With DFT-PBEsol, we obtain for CO3Rb (space group R-3c, no. 167) ((11-20) biaxial strain, ε = -3.6%) (remark: doubtful: the average over energy may be far from the value at the Fermi level itself, and can even change the other way) a density of states within about 0.2 eV of the Fermi level of 1.095 states/eV per atom.
With DFT-PBEsol, we obtain for R-Nb2O5 a volume of 13.9 Å³/atom. When it is measured, the volume is 14.64 Å³/atom (diffraction).
With SCAN+rVV10, we obtain for MgCd3S4 (space group P3m1) (+1.5% uniaxial strain along [0001]) a volume of 24.5 Å³/atom.
With DFT-r2SCAN, we obtain for BeHg2Te4Zn (space group Pmm2, no. 25) a hole mass (harmonic mean over directions) of 0.152 m_e.
With DFT-r2SCAN, we obtain for FrKI2 (space group R-3m) (+3% biaxial strain in the (0001) plane) (remark: without LO-TO splitting) a highest zone-center phonon of 96 cm-1.
With DFT-HSE06, we obtain for monoclinic Ga2O3 ((010) biaxial strain, ε = +3%) a volume of 11.0 Å³/atom. When unstrained Ga2O3 (C2/m) is measured, the volume is 10.44 Å³/atom (273 K, diffraction).
Calculations on AgBaSb (space group P-6m2, no. 187) with DFT-PBEsol (remark: without LO-TO splitting) yield a highest zone-center phonon of 158 cm-1.
With DFT (LDA), we obtain for LuSi (space group Cmcm, no. 63) a density of states within about 0.2 eV of the Fermi level of 0.453 states/eV per atom and a mean Fermi velocity of 4.988 10⁵ m/s.